Computed values

According to r2SCAN+U+rVV10, V7O6F2 (No. 166) (remark: the magnetic order is undecided) has a magnetic moment of 0.00 μB per atom.

At the HSEsol level, RbTlSe2 (No. 119) shows a magnetic moment of 0.00 μB per atom.

According to r2SCAN+U, LiVO3 (C2) has a magnetic moment of 0.00 μB per atom.

At the r2SCAN+rVV10 level, CsPdPtSe3 (No. 12) shows a magnetic moment of 0.00 μB per atom.

According to DFT-r2SCAN, VMnB (No. 189) has a magnetic moment of 0.00 μB per atom.

At the r2SCAN+rVV10 level, Cs2MnGeF6 (Amm2) shows a magnetic moment of 0.00 μB per atom.

At the r2SCAN+rVV10 level, Nd4As3H3 (No. 220) (remark: 4f moments left out) shows a magnetic moment of 0.00 μB per atom.

At the DFT-r2SCAN level, Sr2CrOsO6 (No. 225) shows a magnetic moment of 0.00 μB per atom. When Sr2CrOsO6 (R-3) is measured, the saturation moment per atom is 0.022 μB (polycrystal, 4.5 K, vibrating-sample magnetometry up to 35 T).